Q: What does DFT-PBEsol give for orthorhombic NbPt2 (space group #71) (+3% strain applied along the [010] axis)?
A: The mean atomic volume is 16 Å^3/atom.
Experiment gives unstrained NbPt2 (Immm) a volume of 15.60 Å³/atom (diffraction).

Task: estimate the DFT-PBEsol result for Hf2NbGe (space group P4/mmm).
Answer: mean atomic volume 18 Å^3/atom